Calculated properties

Within r2SCAN+D4, TeZn [F-43m, No. 216] is found to have a cell volume per atom of 28.2 Å³/atom. When it is measured, the volume is 28.08 Å³/atom (diffraction). Within hybrid DFT (HSE06), AlCl3 [C2/m] is found to have an E_f of -1.66 eV per atom. As measured, it has a formation enthalpy of -704.2 kJ/mol (298.15 K). YAB (YAl3(BO3)4) [R32] was studied in r2SCAN0, where its shear modulus of a randomly oriented polycrystal equals 96.0 GPa, its effective isotropic Young modulus Y equals 251 GPa, its polycrystalline Poisson's ratio ν equals 0.307, its elastic constant C11 equals 438 GPa, its elastic constant C12 equals 226 GPa and its elastic constant C13 equals 104 GPa. When it is measured, the C11 is 404.7 GPa (295 K, ultrasonic pulse-echo), the C12 is 211.4 GPa (295 K, ultrasonic pulse-echo) and the C13 is 97.5 GPa (295 K, ultrasonic pulse-echo). Within r2SCAN+D4, CeO4V [I41/amd, No. 141] is found to have a Ce spin moment of 0.88 Bohr magnetons. V2AlC MAX phase [P63/mmc] was studied in HSEsol, where its cell volume per atom equals 11.4 Å³/atom. Within vdW-DF3-opt2, B3Ba5FO9 [Pnma, No. 62] is found to have an E_f of -3.09 eV per atom. Within r2SCAN+rVV10, cubic BH4Rb [F-43m, No. 216] is found to have a cohesive energy of 3.20 eV per atom. BaGa4Se7 [Pc, No. 7] was studied in MS2, where its a-axis length equals 7.676 Å, its b lattice parameter equals 6.567 Å, its cell length c equals 14.853 Å and its lattice angle β equals 120.95 deg. In experiments on it, a = 7.625, b = 6.511, c = 14.702 Å (X-ray diffraction, on the paper's own axes).